Computed values

At the PBEsol level, Cd₂ZnS₃ (space group P3m1, No. 156) shows an average volume per atom of 22.9 Å3/atom.
According to EAM (force field), Ta₆Mo (space group C2/m, No. 12) (+1% uniaxial deformation along [010]) has an average volume per atom of 17.7 Å3/atom.
At the PBEsol level, RuPd₂Pt₃Si₃ (space group Amm2, No. 38) shows an average volume per atom of 14.2 Å3/atom.
According to PET-OMat-S (machine-learned potential), Ba₂SnTiO₆ (space group P4/mmm, No. 123) (+3% uniaxial deformation along [100]) has an average volume per atom of 14.1 Å3/atom.
According to r2SCAN, ScGaO₃ (space group Pm3̄m, No. 221) has an average volume per atom of 10.5 Å3/atom.
At the r2SCAN level, IrPtGe2 (space group Pmn21) shows an average volume per atom of 15.9 Å3/atom.
According to r2SCAN+rVV10, Ge2C3 (space group R3m) has an average volume per atom of 11.2 Å3/atom.
According to PBEsol, In₆P₂As₃Sb (space group Cm, No. 8) has an average volume per atom of 28.2 Å3/atom.
When Pd (Fm-3m) is measured, the volume is 14.71 Å³/atom (diffraction). At the PBE level, Pd (space group Fm3̄m, No. 225) shows an average volume per atom of 15.3 Å3/atom.
According to r2SCAN+D3(BJ)-ATM, In₃GaPSb₃ (space group Pmm2, No. 25) has an average volume per atom of 30.7 Å3/atom.
Measurements on K5AuO2I2 (Pbam) at ambient pressure find a volume of 27.84 Å³/atom (diffraction). According to WC, K₅AuO₂I₂ (space group Pbam, No. 55) (external pressure of 2 GPa) has an average volume per atom of 25.5 Å3/atom.
Experimentally, Rb3TiF7 (P4/mbm) has a volume of 18.28 Å³/atom (diffraction). At the PBEsol level, Rb3TiF7 (space group P4/mbm) shows an average volume per atom of 17.4 Å3/atom.